Simulation summary

Crystal  Space group  System  Theory  Remark  Result  experiment
Na₂ThAg₂Se₄  C2/m  Cd(Na) defect, 1/8 substitution  DFT-r2SCAN  -  a 15.45 Å; lattice constant b 4.247 Å; lattice constant c 7.848 Å; avg. dopant–NN distance (6 neighbors) 3.099 Å; relative change in volume per atom 0.156 %  -
La₂OS₂  Ibam  Se(O) defect, 1/6 substitution  DFT-r2SCAN  -  a 6.762 Å; lattice constant b 11.43 Å; lattice constant c 6.210 Å; avg. dopant–NN distance (4 neighbors) 2.819 Å; relative change in volume per atom 6.168 %  -
CdHgSSe  P3m1  I(S) defect (next to 4 Cd), 1/9 substitution  DFT-r2SCAN  -  a 4.319 Å; lattice constant c 21.04 Å; avg. dopant–NN distance (4 neighbors) 3.063 Å; relative change in volume per atom 3.232 %  -
Hf₂Ti₃N₄  P3̄m1  C(N) defect (site 2 of 2), 1/16 substitution  DFT-r2SCAN  -  a 3.101 Å; lattice constant c 12.44 Å; avg. dopant–NN distance (6 neighbors) 2.178 Å; relative change in volume per atom 0.378 %  -
CaAgZn₄  F4̄3m  Sr(Ca) defect, 1/4 substitution  DFT-r2SCAN  -  a 7.475 Å; avg. dopant–NN distance (16 neighbors) 3.220 Å; relative change in volume per atom 2.220 %  -
CaCoNiGe₂  I4̄m2  Fe(Co) defect, 1/5 substitution  DFT-PBEsol  -  a 3.950 Å; lattice constant c 10.16 Å; avg. dopant–NN distance (4 neighbors) 2.324 Å; relative change in volume per atom 0.003 %  -
BaMgPt₂In  I4̄m2  Ni(Pt) defect, x_Ni = 25%  DFT-r2SCAN  -  a 4.417 Å; lattice constant c 11.77 Å; avg. dopant–NN distance (5 neighbors) 2.681 Å; relative change in volume per atom -1.923 %  -
Cd₆SSeTe₄  P3m1  P(Te) defect (site 3 of 4), 1/12 substitution  DFT-r2SCAN  -  a 4.461 Å; lattice constant c 22.09 Å; avg. dopant–NN distance (4 neighbors) 2.492 Å; relative change in volume per atom -2.111 %  -
MnPt₇Si₂  I4/mmm  -  DFT-r2SCAN  not the ground state  a 3.951 Å; lattice constant c 19.59 Å; volumetric mass density 16.03 g/cc; average nearest-neighbour interatomic distance 2.509 Å; shortest interatomic distance 2.426 Å  -
Rh₂NiGa₃  P4/mmm  -  DFT-r2SCAN  -  a 2.975 Å; lattice constant c 8.824 Å; volumetric mass density 10.07 g/cc; average nearest-neighbour interatomic distance 2.550 Å; shortest interatomic distance 2.506 Å  -
TiMo₂TaS₈  P6̄m2  Fe(Mo) defect, 1/6 substitution  rVV10  -  a 3.291 Å; lattice constant c 24.38 Å; avg. dopant–NN distance (6 neighbors) 2.358 Å; relative change in volume per atom -0.652 %  -
Rb₂ZrCl₂I₄  C2/m  Hf(Zr) defect, 1/4 substitution  DFT-HSE06  -  a 13.20 Å; lattice constant b 8.276 Å; lattice constant c 6.789 Å; avg. dopant–NN distance (2 neighbors) 2.425 Å; relative change in volume per atom 0.330 %  -
MgCd₂Se₃  Cm  -  DFT-r2SCAN  -  a 22.30 Å; lattice constant b 4.297 Å; lattice constant c 7.429 Å  -
Hf₅Si₃  P6₃/mcm  In(Hf) defect (15-fold site), 1/20 substitution  DFT-r2SCAN  -  a 7.855 Å; lattice constant c 5.508 Å; avg. dopant–NN distance (15 neighbors) 3.226 Å; relative change in volume per atom 0.242 %  -
ThCd2  P6/mmm  In substituting for Cd, 8.33% In  DFT-r2SCAN  -  a 5.067 Å; lattice constant c 3.445 Å; avg. dopant–NN distance (3 neighbors) 2.951 Å; relative change in volume per atom 0.422 %  -
MgBi2O6  P42/mnm  Ag substituting for Bi, 1 in 8  DFT-r2SCAN  -  a 4.812 Å; lattice constant c 9.725 Å; avg. dopant–NN distance (6 neighbors) 2.027 Å; relative change in volume per atom -1.625 %  -
Ga5N2As3  C2  -  DFT-r2SCAN  -  a 11.45 Å; lattice constant b 5.181 Å; lattice constant c 8.149 Å  -
Na₂PtTe₂  Cmc2₁  -  DFT-r2SCAN  -  a 3.940 Å; lattice constant b 11.49 Å; lattice constant c 12.13 Å  -
CrRh₂Pt  P4/mmm  Pd(Rh) defect, 1/16 substitution  DFT-r2SCAN  -  a 3.822 Å; lattice constant c 3.825 Å; avg. dopant–NN distance (12 neighbors) 2.723 Å; relative change in volume per atom 0.380 %  -
ScGaAl  P6̄m2  Ta(Sc) defect, 1/12 substitution  DFT-r2SCAN  -  a 4.338 Å; lattice constant c 3.221 Å; avg. dopant–NN distance (14 neighbors) 3.001 Å; relative change in volume per atom -1.213 %  -
Y₃Sn₇  Cmmm  -  DFT-r2SCAN  -  a 4.381 Å; lattice constant b 26.82 Å; lattice constant c 4.435 Å; volumetric mass density 6.995 g/cc; average nearest-neighbour interatomic distance 3.100 Å; shortest interatomic distance 2.961 Å  -
Cs2RbAlCl6  Fm-3m  -  DFT-HSE06  -  a 10.92 Å  -
MgY₂Te₄  I4₁/amd  Se(Te) defect, 1/16 substitution  DFT-PBEsol  -  a 8.739 Å; lattice constant c 12.33 Å; avg. dopant–NN distance (4 neighbors) 2.805 Å; relative change in volume per atom -1.392 %  -
Y₃ScO₆  R3̄  K(Sc) defect (site 1 of 2), 1/4 substitution  DFT-r2SCAN  -  a 9.478 Å; lattice constant c 11.21 Å; avg. dopant–NN distance (6 neighbors) 2.422 Å; relative change in volume per atom 3.120 %  -
Pd₂CuIn  P3m1  -  DFT-r2SCAN  -  a 2.937 Å; lattice constant c 8.504 Å; volumetric mass density 10.22 g/cc; average nearest-neighbour interatomic distance 2.666 Å; shortest interatomic distance 2.587 Å  -
SrNiO₃ (strontium nickelate)  Pm3̄m  Mg(Ni) defect, 1/8 substitution  DFT-r2SCAN  -  a 3.815 Å; avg. dopant–NN distance (6 neighbors) 2.009 Å; relative change in volume per atom 1.063 %  -
ferroelectric LN  -  Fe(Li) defect, 1/8 substitution  DFT-r2SCAN  -  a 5.149 Å; lattice constant c 13.90 Å; avg. dopant–NN distance (6 neighbors) 2.107 Å; relative change in volume per atom 0.586 %  -
GeS₂ (germanium(IV) sulfide)  I4̄2d  Si(Ge) defect, 1/16 substitution  DFT-r2SCAN  -  a 5.673 Å; lattice constant c 8.992 Å; avg. dopant–NN distance (4 neighbors) 2.137 Å; relative change in volume per atom -0.496 %  -
Zr₄NS  I4₁md  -  DFT-r2SCAN  -  a 7.977 Å; lattice constant c 7.009 Å; volumetric mass density 6.121 g/cc; average nearest-neighbour interatomic distance 2.304 Å; shortest interatomic distance 2.275 Å  -
CaZn₂TeO₆  R3  -  DFT-PBEsol  -  a 5.334 Å; lattice constant c 14.39 Å; volumetric mass density 5.540 g/cc; average nearest-neighbour interatomic distance 1.988 Å; Zn–neighbour distance averaged over the 3 closest atoms 1.997 Å  -
GdZnAsO  P4/nmm  -  DFT-PBEsol  -  a 3.934 Å; lattice constant c 8.782 Å  a = 3.976, c = 8.892 Å (single crystal, single-crystal X-ray diffraction)
FeSi-type ruthenium monosilicide  P2₁3  Tc(Ru) defect, 1/16 substitution  DFT-r2SCAN  -  a 4.708 Å; avg. dopant–NN distance (13 neighbors) 2.695 Å; relative change in volume per atom 0.175 %  -